DFT results

PBE predicts that Al₄Mn₂NiZn (space group Pmmm) has a formation energy of -0.3 eV/atom. PBE gives ordered Cd₀.₅Zn₀.₅O (space group P3m1) ((0001) biaxial strain, ε = +2.25%) an energy relative to the unstrained cell of 5.872 meV/atom and a mean in-plane stress, positive in tension of 2.917 GPa. PET-MAD-S 1.6 (machine-learned potential) gives ordered Ga₀.₂₅Al₀.₇₅Sb (space group P4̄m2) a bulk modulus of 51 GPa. PBEsol gives chalcopyrite NaPN2 (space group I-42d) (-0.8% biaxial strain in the (001) plane) an energy relative to the unstrained cell of 0.961 meV/atom and a mean in-plane stress, positive in tension of -1.694 GPa. PBEsol predicts that spinel trihafnium tetranitride (remark: doubtful) has a static dielectric constant of 58. In the lab, Hf3N4 (amorphous) shows a static permittivity of 30 (film, grown by atomic layer deposition). PBEsol gives Co₂PdPt (space group P2₁/m) (lattice fixed to that of Co₂PdNi) a magnetic moment of 1.0 μB/atom. PBE+U predicts that cubic perovskite lead metastannate has a volume of 14 Å³/atom. As measured, PbSnO3 (Fd-3m) has a volume of 15.39 Å³/atom (diffraction). r²SCAN predicts that Nb₂O₉Pb₃Zr (space group P4/mmm) ((001) biaxial strain, ε = +2%) has a lattice constant a of 4.172 Å, a lattice constant c of 12.15 Å, a density of 8.186 g/cm³, a mean distance to the nearest neighbour of 2.217 Å, a shortest distance from Zr to its first shell of neighbours of 2.085 Å and a longest distance from Zr to its first shell of neighbours of 2.086 Å. PBE predicts that Hf₂Nb (space group P3̄m1) has a density of 11.70 g/cm³, a mean distance to the nearest neighbour of 2.943 Å, a lattice constant a of 3.215 Å, a lattice constant c of 14.27 Å and a mean distance from the Hf site to its 12 nearest neighbours of 3.157 Å. WC predicts that Be₁₂Mn (space group I4/mmm) has a density of states within about 0.4 eV of the Fermi level of 0.193 states/eV per atom, a spin polarisation near the Fermi level of -19.28 % and a largest spin moment on one atom of 1.681 μB. LDA predicts that Al2O3 (space group R3m) (+0.8% uniaxial strain along [0001]) has an energy relative to the unstrained cell of 0.623 meV/atom and a uniaxial stress, positive in tension of 2.935 GPa. HSE06@PBE gives NiAs-type magnesium selenide a calculated smallest direct gap of 3.388 eV. In experiments on MgSe (zinc blende, F-43m), the band gap is 4.05 eV (300 K). PBEsol predicts that GeO₆Si₂ (space group C222) (at 6 gigapascals) has a lattice constant a of 5.067 Å, a lattice constant b of 8.779 Å, a lattice constant c of 5.629 Å, a density of 2.982 g/cm³, a mean distance to the nearest neighbour of 1.614 Å and a shortest distance from Ge to its first shell of neighbours of 1.719 Å. PBE+D3(BJ) predicts that NbNiS₄ (space group P6̄m2) has a density of 4.411 g/cm³, a mean distance to the nearest neighbour of 2.358 Å, a lattice constant a of 3.362 Å, a lattice constant c of 10.76 Å and a mean distance from the Ni site to its 6 nearest neighbours of 2.241 Å. PBEsol predicts that Mn3Pt (space group P-4m2) (-2.25% biaxial strain in the (001) plane) has a strain normal to the (001) plane of 1.860 %. SevenNet-0 (machine-learned potential) predicts that BrCsGeI₂ (space group Pmmm) ((001) biaxial strain, ε = -1.6%) has a volume of 40 Å³/atom. MACE-MPA-0 (machine-learned potential) predicts that AgAl₃Cu₃Pt₅ (space group P2/m) ((100) biaxial strain, ε = -1%) has an energy relative to the unstrained cell of 2.555 meV/atom and a mean in-plane stress, positive in tension of -2.892 GPa. PBEsol predicts that AgAlSSe (space group I2₁2₁2₁) has a longest distance from Al to its first shell of neighbours of 2.392 Å. PBE+D3(BJ) gives ordered Ge₀.₂₅Si₀.₇₅O₂ (space group P3) an electron effective mass of 0.62 m_e. PBEsol gives ordered Mg₀.₂₅Zn₀.₇₅O (space group R3m) (+1% uniaxial strain parallel to [11̄00]) a volume of 12 Å³/atom. PBE predicts that Al₃O₆Y (space group Cm) (lattice fixed to that of ScAl₃O₆) has a mean distance to the nearest neighbour of 1.867 Å and a mean distance from the Y site to its 4 nearest neighbours of 2.083 Å. MACE-MPA-0+D3(BJ) (machine-learned potential) predicts that As₂S₂Te (space group I4₁md) (remark: without LO-TO splitting) has a highest zone-center phonon of 362 cm-1. HSE06@PBE gives cubic perovskite lead(II) zirconate (input space group Pmmm, No. 47) a calculated band gap of 3.5 eV. LDA gives Hg₂Mg₂SeTe₃ (space group Pm) a volume of 32 Å³/atom. PBEsol predicts that ordered W₀.₅Mo₀.₅O₃ (space group P4/n) ([100] axis strained by +2%, remaining dimensions unchanged) has a mean distance to the nearest neighbour of 1.818 Å, a shortest distance from Mo to its first shell of neighbours of 1.732 Å and a longest distance from Mo to its first shell of neighbours of 1.901 Å. LDA predicts that tungsten silicide (space group Fm3̄m) (remark: doubtful) has a mean Fermi velocity of 4.928 10⁵ m/s. PBEsol predicts that L10 CoPd has a density of states within about 0.2 eV of the Fermi level of 1.220 states/eV per atom, a mean Fermi velocity of 3.223 10⁵ m/s, a spin polarisation near the Fermi level of -75.93 % and a largest spin moment on one atom of 1.891 μB. In experiments on CoPd (alloy, Fm-3m), the ordered moment is 2 μB (for Co, neutron diffuse scattering). MACE-MPA-0 (machine-learned potential) gives rock-salt lanthanum monoarsenide a shear modulus (Hill average) of 42.79 GPa, a Young's modulus (Hill average) of 104.4 GPa, an elastic constant C11 of 145.5 GPa, an elastic constant C12 of 20.31 GPa, an elastic constant C44 of 33.03 GPa and a Poisson's ratio (Hill average) of 0.220. HSE06@PBE predicts that GaNbO₆Pb₂ (space group P4/mmm) ((100) biaxial strain, ε = -0.5%) has a calculated band gap of 2.7 eV. SevenNet-0 (machine-learned potential) gives C₂SiZr (space group P6₃mc) a lowest optical phonon at the zone centre (negative if imaginary) of 68.07 cm⁻¹. PBE predicts that Al₃In₂N₈Sc₃ (space group Cm) ((010) biaxial strain, ε = +0.75%) has a volume of 11 Å³/atom. r2SCAN+rVV10 predicts that N₂PbSi (space group P3m1) has a lowest optical phonon at the zone centre (negative if imaginary) of 127.2 cm⁻¹.